Calculated properties

Task: estimate the PBEsol result for Ag₅CuSn₂ (#25) ((100) in-plane biaxial strain of -2%).
Answer: longest Sn bond length in the first coordination shell 2.944 Å and strain component in the direction normal to (100) 2.239 %

Task: estimate the PBE result for V₆O₁₃ (#12) ((001) in-plane biaxial strain of -1%).
Answer: mean atomic volume 11.5 Å³/atom
As measured, unstrained V6O13 (C2/m) has a volume of 11.49 Å³/atom (diffraction).

Task: estimate the rVV10 result for YBaPI₂ (#187) (pressurized to 6 GPa) (remark: doubtful: the gap is so narrow that the bands may be inverted).
Answer: hole conductivity effective mass (directional harmonic mean) 0.128 m0

Q: What does PBEsol give for Ge2BiSbTe5 (Cm) (+0.8% biaxial strain in the (001) plane)?
A: The longest Te bond length in the first coordination shell is 3.251 Å and the strain component in the direction normal to (001) is -0.381 %.

Task: estimate the LDA result for PbSnHf₂O₆ (#123).
Answer: calculated electronic band gap 2.00 eV

Task: estimate the GW (G0W0 from PBE) result for HfO2 (P42/nmc) (+4.5% shear strain between [100] and [001]).
Answer: calculated smallest valence-to-conduction band gap at the same k-point 6.498 eV
As measured, unstrained HfO2 (monoclinic, P21/c) has a smallest direct gap of 5.61 eV (powder, 300 K, diffuse reflectance).

Q: What does r2SCAN+D3(BJ) give for Hf₃Ta₂Se₈Te₂ (#156) (pressurized to 0.5 GPa)?
A: The mean atomic volume is 24.4 Å³/atom.

Q: What does HSE06@PBE give for Mo₂SSe₃ (#164) (P3̄m1 ordering, 5% unlike pairs)?
A: The calculated electronic band gap is 0.89 eV.